Calculated properties

- trigonal ZnCdSeTe [P3m1]: SevenNet-0 (machine-learned potential) (remark: without LO-TO splitting) highest optical phonon frequency at Γ 178 cm^-1
- Ag2Hg [P6/mmm]: MACE-MPA-0 (machine-learned potential) (remark: without LO-TO splitting) highest optical phonon frequency at Γ 133 cm^-1
- rhombohedral In$_2$CS [R3m]: GGA-PBEsol (remark: without LO-TO splitting) highest optical phonon frequency at Γ 528 cm^-1
- β-indium monoselenide: r²SCAN+D3(BJ)-ATM (remark: without LO-TO splitting) highest optical phonon frequency at Γ 228 cm^-1; vs observed: highest zone-centre phonon = 227 cm⁻¹ (micro-Raman at room temperature)
- β-lithium aluminide [Fd-3m], +2% uniaxial deformation along [001]: GGA-PBE (remark: without LO-TO splitting) highest optical phonon frequency at Γ 359 cm^-1
- Ag2ScAlO4 [P-6m2]: MACE-MPA-0+D3(BJ) (machine-learned potential) (remark: without LO-TO splitting) highest optical phonon frequency at Γ 662 cm^-1
- BaIn2 [P4/nmm]: GGA-PBEsol (remark: without LO-TO splitting) highest optical phonon frequency at Γ 129 cm^-1
- cubic MgZr [Pm-3m]: WC (remark: without LO-TO splitting) highest optical phonon frequency at Γ 277 cm^-1
- orthorhombic Pt$_3$CoSi$_8$ [Cmmm]: MACE-MPA-0 (machine-learned potential) (remark: without LO-TO splitting) highest optical phonon frequency at Γ 334 cm^-1
- Sb2SSeI2 [Pmn21]: SevenNet-0+D3(BJ) (machine-learned potential) (remark: without LO-TO splitting) highest optical phonon frequency at Γ 266 cm^-1
- trigonal Te [P3121]: PET-OMAD-S (machine-learned potential) (remark: without LO-TO splitting) highest optical phonon frequency at Γ 130 cm^-1; vs observed: highest zone-centre phonon = 141 cm⁻¹ (Raman at room temperature)
- tetragonal Cu$_2$BaS$_2$ [I4/mmm]: PET-MAD-S 1.6 (machine-learned potential) (remark: without LO-TO splitting) highest optical phonon frequency at Γ 296 cm^-1
- tetragonal AlVO$_4$ (aluminum vanadate) [I4$_1$/a]: GGA-PBEsol (remark: without LO-TO splitting) highest optical phonon frequency at Γ 826 cm^-1
- CsCl-type TiRu: GGA-PBE (remark: without LO-TO splitting) highest optical phonon frequency at Γ 218 cm^-1
- trigonal Ga$_3$InTeSe$_3$ [P3m1], under 3 GPa: PBE+D3(BJ) (remark: without LO-TO splitting) highest optical phonon frequency at Γ 305 cm^-1
- trigonal TiO$_2$ (titanium dioxide) [P3$_2$21], at the lattice parameters of GeO$_2$: GGA-PBE (remark: without LO-TO splitting) highest optical phonon frequency at Γ 885 cm^-1; vs observed: unstrained TiO2 (rutile, P42/mnm): highest zone-centre phonon = 826 cm⁻¹ (Raman)